1. Ca₄Cu₃TiO₉ [Ima2]: r2SCAN+U cell volume per atom 12.3 Å³/atom
2. CsPbSn [I4̄2m]: DFT (r2SCAN) cell volume per atom 48.4 Å³/atom
3. Nb₂CS [Pmmn], NM calculation: DFT (r2SCAN) cell volume per atom 14.2 Å³/atom
4. MgHfMn2 [I4/mmm]: DFT (r2SCAN) cell volume per atom 17.8 Å³/atom
5. NbWS₅ [Pmn2₁]: r2SCAN+rVV10 cell volume per atom 20.4 Å³/atom
6. NiCr2O4 [Imma]: r2SCAN+U cell volume per atom 10.3 Å³/atom [expt.: NiCr2O4 (I41/amd): volume = 10.22 Å³/atom (200 K, diffraction)]
7. GeTeS [P21/c]: r2SCAN+rVV10 cell volume per atom 29.6 Å³/atom
8. CuMgOF₂ [P1]: DFT (r2SCAN) cell volume per atom 10.9 Å³/atom
9. PdGa2Se4 [Pnnm]: r2SCAN+rVV10 cell volume per atom 23.7 Å³/atom
10. Co₃WN₅ [C222₁]: DFT (r2SCAN) cell volume per atom 11.8 Å³/atom
11. AuAsO₃ [Pnna]: DFT (r2SCAN) cell volume per atom 20.0 Å³/atom
12. NO₂ [P1̄]: rev-vdW-DF2 cell volume per atom 12.3 Å³/atom [expt.: NO2 (P21/c): volume = 13.54 Å³/atom (228 K, diffraction)]